Relaxed structures from a DFT study of interstitial Al in BN (P63/mmc)

They can include metastable forms and reference structures, such as a clean host or a free molecule. Learned potentials proposed many of the starting structures, and made any amorphous part.

A periodic cell (AlB100N100, charge -3), relaxed in r2SCAN+rVV10 with forces of up to 0.17 eV/Å left:
201
Lattice="12.5026 0 0 6.2513 10.8276 0 0 0 13.0573" pbc="T T T"
N 3.735 0.744 1.633
N 6.235 0.745 1.6
N 8.735 0.744 1.643
B 4.979 1.464 1.606
B 7.483 1.465 1.621
N 4.984 2.911 1.622
N 7.485 2.91 1.63
B 6.231 3.63 1.623
N 3.734 5.078 1.647
N 6.235 5.076 1.629
N 8.736 5.076 1.648
B 4.984 5.798 1.634
B 7.484 5.799 1.636
N 4.984 7.242 1.633
N 7.486 7.241 1.633
N 9.987 7.242 1.631
N 12.486 7.242 1.638
N 14.986 7.242 1.638
B 6.236 7.966 1.644
B 8.735 7.968 1.632
B 11.235 7.967 1.621
B 13.736 7.964 1.629
B 16.237 7.964 1.638
N 8.735 9.407 1.635
N 11.237 9.407 1.602
N 13.736 9.407 1.614
N 16.236 9.406 1.645
B 9.983 10.133 1.611
B 12.483 10.13 1.601
B 14.986 10.128 1.635
N 1.232 0.744 1.692
N 11.234 0.743 1.702
B 2.483 1.463 1.677
B 9.987 1.464 1.684
B 12.49 1.463 1.724
N 2.483 2.913 1.682
N 9.985 2.91 1.684
N 12.485 2.91 1.725
B 3.731 3.63 1.651
B 8.735 3.631 1.655
B 11.238 3.63 1.704
B 13.737 3.629 1.703
N 11.236 5.076 1.679
N 13.736 5.077 1.685
B 9.986 5.8 1.653
B 12.487 5.798 1.671
B 14.986 5.797 1.658
N 6.233 9.406 1.662
B 7.486 10.132 1.682
B 17.489 10.128 1.677
B 3.751 0.733 4.718
N 5.027 1.442 4.704
N 2.536 1.458 4.715
B 6.264 0.718 4.778
N 7.519 1.438 4.827
B 2.524 2.867 4.801
B 5.015 2.882 4.757
B 7.515 2.881 4.848
N 3.773 3.614 4.761
N 6.268 3.604 4.81
B 3.767 5.046 4.833
B 6.266 5.046 4.841
N 5.018 5.771 4.835
B 7.514 7.216 4.838
N 6.266 7.931 4.823
N 8.765 7.928 4.805
N 11.265 7.932 4.85
B 8.741 9.39 4.801
B 11.251 9.383 4.803
N 10.014 10.1 4.756
N 12.516 10.098 4.803
B 8.772 0.718 4.878
N 10.013 1.441 4.916
B 10.017 2.88 4.929
N 8.763 3.603 4.897
N 11.261 3.607 4.941
N 13.772 3.603 4.939
B 8.764 5.046 4.89
B 11.264 5.043 4.928
B 13.769 5.035 4.922
N 7.515 5.766 4.859
N 10.014 5.768 4.897
N 12.516 5.768 4.925
N 15.018 5.77 4.87
B 5.021 7.217 4.851
B 10.009 7.214 4.854
B 12.513 7.211 4.89
B 15.02 7.213 4.879
N 13.766 7.934 4.878
N 16.268 7.936 4.866
B 6.292 9.394 4.876
B 13.765 9.38 4.858
B 16.281 9.386 4.899
N 7.515 10.097 4.85
N 15.017 10.1 4.879
N 17.519 10.103 4.93
B 11.291 0.73 4.973
B 12.517 2.863 4.987
N 12.507 1.451 5.057
B 1.338 0.748 5.392
B 1.768 0.614 7.075
N 3.656 0.631 7.582
B 4.898 1.427 7.746
N 6.192 0.736 7.885
N 4.929 2.89 7.932
B 7.446 1.46 8.011
N 7.461 2.903 8.044
B 6.194 3.61 8.01
N 6.236 9.4 8.002
B 7.551 10.142 7.988
B 9.991 10.053 7.98
B 12.476 10.121 7.996
N 8.713 0.754 8.093
B 8.721 3.623 8.147
N 3.735 5.114 8.061
N 6.217 5.061 8.074
B 4.981 5.816 8.06
B 7.47 5.791 8.146
B 14.986 5.819 8.141
N 4.985 7.254 8.082
N 14.989 7.263 8.116
B 6.239 7.986 8.087
B 13.737 7.974 8.123
B 16.243 7.982 8.09
N 11.256 9.371 8.058
N 13.737 9.416 8.079
N 16.239 9.423 8.108
B 14.988 10.138 8.094
B 17.515 10.132 8.099
N 11.23 0.758 8.2
B 9.98 1.465 8.167
N 9.978 2.91 8.211
B 3.707 3.671 8.197
N 8.724 5.063 8.186
N 11.239 5.07 8.239
N 13.739 5.099 8.223
B 9.986 5.78 8.215
B 12.491 5.797 8.21
N 7.48 7.224 8.176
N 9.999 7.21 8.226
N 12.497 7.237 8.163
B 11.243 7.94 8.164
B 11.248 3.626 8.294
B 8.748 7.945 8.269
N 8.788 9.347 8.322
B 12.492 1.477 8.409
N 12.495 2.933 8.442
B 13.772 3.658 8.448
N 1.182 0.713 8.593
N 2.53 3.044 8.646
Al 2.829 1.308 9.188
B 3.711 0.755 11.054
B 6.244 0.728 11.431
B 8.76 0.716 11.442
B 5.017 7.209 11.427
B 15.015 7.208 11.431
N 6.265 7.932 11.447
N 13.766 7.932 11.415
N 16.266 7.931 11.411
B 11.242 9.39 11.416
B 13.755 9.382 11.388
B 16.268 9.377 11.42
N 10.012 10.089 11.419
N 12.515 10.1 11.375
N 15.017 10.098 11.409
B 11.262 0.714 11.546
N 5.026 1.448 11.451
N 7.518 1.438 11.463
N 10.011 1.437 11.489
B 5.017 2.861 11.528
B 7.514 2.878 11.475
B 10.013 2.88 11.5
N 6.269 3.605 11.507
N 8.766 3.602 11.473
B 3.763 5.032 11.511
B 6.266 5.042 11.474
B 8.765 5.045 11.469
B 11.263 5.045 11.509
N 5.014 5.764 11.456
N 7.516 5.766 11.464
N 10.014 5.765 11.479
N 12.512 5.769 11.503
N 15.015 5.766 11.5
B 7.519 7.214 11.467
B 10.014 7.214 11.472
B 12.51 7.214 11.45
N 8.764 7.927 11.5
N 11.264 7.93 11.461
B 6.276 9.383 11.48
B 8.782 9.386 11.485
N 17.516 10.098 11.48
B 12.508 2.881 11.644
N 3.761 3.599 11.595
N 11.259 3.604 11.555
B 13.761 5.046 11.563
N 7.514 10.102 11.553
B 1.258 0.725 11.682
N 12.494 1.44 11.674
N 2.477 1.456 11.731
B 2.497 2.876 11.705
N 13.749 3.616 11.693

A periodic cell (AlB48N48, charge -3), relaxed in HSE06 with forces of up to 0.27 eV/Å left:
97
Lattice="3.7508 -6.4965 6.5286 -7.5016 0 6.5286 -5.001 -8.662 0" pbc="T T T"
B -3.768 -5.043 1.524
B -2.501 -7.194 1.636
N -4.989 -5.793 1.569
N -2.508 -5.75 1.598
B -1.261 -5.021 1.616
N -1.282 -3.581 1.609
B -2.549 -2.873 1.553
B -0.019 -2.859 1.623
N -2.535 -1.435 1.59
N -0.015 -1.424 1.639
B -3.759 -9.367 1.658
N -6.251 -7.951 1.698
N -3.747 -7.927 1.65
B -5.002 -7.225 1.663
B -1.269 -0.718 1.659
B -6.268 -3.574 4.498
B -2.483 -10.092 4.742
N -3.696 -9.368 4.715
B -3.749 -12.264 4.817
N -2.475 -11.553 4.784
N -1.212 -9.383 4.765
B -3.716 -7.955 4.795
B -1.227 -7.94 4.803
N -2.466 -7.211 4.765
B -2.477 -5.767 4.804
N -3.723 -5.051 4.818
N -1.221 -5.053 4.816
N 1.274 -5.06 4.85
N -4.969 -11.553 4.852
N -4.966 -7.224 4.925
N 0.022 -7.219 4.887
B -7.457 -5.775 4.936
B -4.991 -5.775 4.877
B 0.021 -5.773 4.856
N -6.228 -5.065 4.87
B -3.728 -3.592 4.892
B -1.198 -3.592 4.872
N -4.96 -2.877 4.902
N -2.465 -2.885 4.939
B -7.447 -10.096 4.989
N -8.721 -9.381 4.979
B -6.221 -7.96 4.985
B -8.721 -7.945 4.971
N -7.478 -7.223 4.975
B -4.964 -1.462 4.973
N -6.225 -9.376 5.057
N -7.518 -2.871 5.146
B -4.891 -10.077 5.387
B -4.448 -10.221 7.069
N -2.582 -10.205 7.588
B -1.343 -9.405 7.793
N -6.252 -12.245 7.983
B -2.502 -11.605 8.004
B -4.934 -11.506 7.974
N -0.053 -10.096 7.96
N -1.311 -7.942 7.977
B -1.253 -4.997 8.044
B -7.478 -11.513 8.073
N -10.005 -10.069 8.144
B -0.047 -7.215 8.079
N -0.019 -5.775 8.141
N -2.505 -5.708 8.058
B -3.756 -4.995 8.108
N -3.752 -3.556 8.102
B -5.006 -2.847 8.124
N -7.499 -10.056 8.165
B -8.746 -9.351 8.16
N -8.748 -7.902 8.185
B -7.489 -7.176 8.228
B -2.533 -7.142 8.191
N -7.509 -5.73 8.18
N -5.011 -5.708 8.175
B -6.257 -5.001 8.151
N -6.264 -3.565 8.15
B -3.753 -13.715 8.266
N -3.707 -12.313 8.324
B -6.241 -9.336 8.353
N -6.245 -7.877 8.357
B -4.976 -7.147 8.376
N -5.054 -10.1 8.562
N -3.726 -7.775 8.574
Al -3.416 -9.495 9.172
N -8.731 -13.721 11.441
B -8.739 -12.272 11.376
B -6.222 -12.273 11.449
N -7.479 -11.555 11.402
B -7.481 -10.108 11.41
B -7.479 -14.449 11.478
N -6.231 -13.719 11.466
N -4.98 -11.55 11.509
B -6.237 -7.941 11.527
N -2.482 -7.225 11.541
B -4.986 -5.776 11.469
B -4.987 -10.1 11.616
N -6.247 -9.384 11.559
B -3.744 -7.945 11.644
N -4.994 -7.21 11.597

A periodic cell (AlB48N48, charge -3), relaxed in HSE06:
97
Lattice="3.7508 -6.4965 6.5286 -7.5016 0 6.5286 -5.001 -8.662 0" pbc="T T T"
N -4.96 -5.791 1.54
B -3.738 -5.037 1.538
N -3.733 -3.594 1.482
N -3.74 -7.924 1.649
B -4.99 -7.215 1.639
B -2.497 -7.192 1.639
N -2.489 -5.751 1.611
B -1.248 -5.017 1.633
N -1.256 -3.578 1.637
B -2.505 -2.861 1.591
B -0.006 -2.853 1.641
N -2.512 -1.421 1.619
B -3.758 -9.362 1.664
N -6.242 -7.932 1.676
N -0.006 -1.416 1.654
B -1.257 -0.702 1.671
B -6.305 -3.564 4.484
N -4.969 -11.562 4.743
B -3.741 -12.265 4.796
N -2.47 -11.554 4.829
B -7.461 -10.095 4.848
B -2.479 -10.094 4.833
N -6.244 -9.369 4.83
N -3.696 -9.37 4.81
N -1.209 -9.382 4.831
B -3.716 -7.953 4.84
N -2.463 -7.214 4.816
B -2.475 -5.77 4.812
N -6.229 -5.064 4.833
N -3.721 -5.053 4.804
N -1.218 -5.058 4.801
N 1.28 -5.059 4.849
B -3.733 -3.595 4.837
B -1.201 -3.6 4.794
N -4.966 -2.878 4.83
N -8.727 -9.381 4.894
B -6.227 -7.953 4.869
B -8.72 -7.944 4.911
B -1.221 -7.94 4.857
N -7.48 -7.219 4.904
N -4.97 -7.222 4.894
N 0.03 -7.219 4.917
B -7.456 -5.772 4.907
B -4.993 -5.771 4.851
B 0.028 -5.775 4.86
N -2.466 -2.887 4.857
B -4.967 -1.464 4.918
N -7.507 -2.87 5.225
B -4.969 -10.09 5.265
B -4.869 -10.294 6.967
N -2.429 -10.174 7.664
B -1.252 -9.399 7.867
B -2.457 -11.573 7.964
B -4.98 -11.542 7.97
N -6.281 -12.269 8.12
N -1.274 -7.932 8.054
B -0.025 -7.2 8.127
N -2.509 -5.724 8.121
B -1.261 -5.016 8.128
B -3.74 -13.689 8.229
N -3.694 -12.279 8.229
B -7.498 -11.526 8.158
N -10.013 -10.073 8.165
N -7.526 -10.064 8.205
B -8.764 -9.352 8.183
N -8.752 -7.905 8.191
B -7.498 -7.174 8.233
B -2.524 -7.161 8.214
N -0.006 -5.759 8.171
N -7.505 -5.732 8.186
N -5.015 -5.715 8.187
B -6.256 -5.003 8.167
B -3.759 -5.008 8.153
N -6.258 -3.566 8.171
N -3.762 -3.567 8.16
B -5.009 -2.852 8.159
B -6.282 -9.325 8.343
N -6.26 -7.876 8.353
B -4.983 -7.156 8.357
N -5.093 -10.101 8.473
N -3.74 -7.797 8.517
Al -3.425 -9.523 9.086
B -8.731 -12.271 11.413
N -7.473 -11.552 11.44
B -7.473 -14.45 11.476
N -8.723 -13.719 11.457
N -6.227 -13.716 11.451
B -6.215 -12.269 11.456
N -4.973 -11.543 11.511
B -7.474 -10.106 11.456
N -2.478 -7.225 11.531
B -4.978 -5.774 11.483
N -6.236 -9.382 11.587
B -6.227 -7.939 11.557
N -4.985 -7.208 11.617
B -4.973 -10.095 11.655
B -3.737 -7.949 11.672

A periodic cell (AlB48N48, charge -3), relaxed in DD-RSH-CAM with forces of up to 0.21 eV/Å left:
97
Lattice="3.7508 -6.4965 6.5286 -7.5016 0 6.5286 -5.001 -8.662 0" pbc="T T T"
N -4.955 -5.794 1.542
B -3.734 -5.039 1.543
N -3.722 -3.596 1.489
N -3.739 -7.927 1.645
B -4.988 -7.217 1.634
B -2.497 -7.194 1.64
N -2.487 -5.753 1.613
B -1.249 -5.015 1.633
N -1.251 -3.577 1.633
B -2.498 -2.859 1.589
B -0.003 -2.851 1.637
N -2.511 -1.419 1.614
N -0.009 -1.415 1.646
B -3.76 -9.364 1.66
N -6.242 -7.931 1.666
B -1.257 -0.699 1.66
B -6.303 -3.563 4.476
N -4.969 -11.565 4.735
B -3.742 -12.267 4.799
N -2.47 -11.553 4.836
B -7.462 -10.095 4.846
B -2.481 -10.093 4.841
N -6.246 -9.368 4.824
N -3.696 -9.372 4.804
N -1.211 -9.383 4.843
B -3.715 -7.956 4.837
N -2.463 -7.215 4.822
B -4.992 -5.772 4.85
B -2.474 -5.771 4.819
N -6.227 -5.064 4.834
N -3.72 -5.054 4.81
N -1.217 -5.059 4.808
B -3.733 -3.595 4.84
B -1.2 -3.601 4.794
N -4.964 -2.878 4.835
N -8.728 -9.38 4.894
B -6.229 -7.953 4.862
B -8.719 -7.943 4.911
B -1.222 -7.942 4.863
N -7.48 -7.217 4.901
N -4.969 -7.224 4.883
N 0.029 -7.22 4.917
B -7.455 -5.769 4.903
B 0.029 -5.776 4.864
N 1.281 -5.061 4.854
N -2.465 -2.886 4.854
B -4.967 -1.464 4.916
N -7.51 -2.868 5.208
B -4.97 -10.092 5.251
B -4.888 -10.309 6.959
N -2.405 -10.179 7.69
B -1.238 -9.399 7.889
B -2.451 -11.577 7.977
B -4.985 -11.548 7.975
N -6.286 -12.272 8.133
N -1.271 -7.928 8.063
B -0.022 -7.195 8.129
N -2.511 -5.724 8.132
B -1.265 -5.016 8.137
B -3.737 -13.685 8.225
N -3.693 -12.278 8.233
B -7.501 -11.526 8.169
N -10.015 -10.073 8.168
N -7.529 -10.063 8.213
B -8.767 -9.353 8.188
N -8.753 -7.906 8.194
B -7.501 -7.173 8.233
B -2.525 -7.16 8.215
N -0.005 -5.754 8.171
N -7.507 -5.731 8.189
N -5.018 -5.713 8.194
B -6.258 -5.001 8.172
B -3.761 -5.008 8.163
N -6.258 -3.566 8.174
N -3.763 -3.568 8.168
B -5.01 -2.852 8.164
B -6.288 -9.323 8.347
N -6.263 -7.875 8.346
B -4.986 -7.154 8.348
N -5.098 -10.095 8.461
N -3.744 -7.795 8.498
Al -3.431 -9.515 9.068
B -8.731 -12.271 11.419
N -7.473 -11.551 11.446
B -7.473 -14.449 11.476
N -8.723 -13.719 11.458
N -6.226 -13.715 11.455
B -6.215 -12.268 11.459
N -4.973 -11.542 11.509
B -7.475 -10.105 11.46
B -6.228 -7.939 11.546
N -2.478 -7.224 11.525
B -4.978 -5.775 11.479
B -4.973 -10.092 11.643
N -6.236 -9.382 11.575
N -4.985 -7.208 11.6
B -3.738 -7.949 11.656
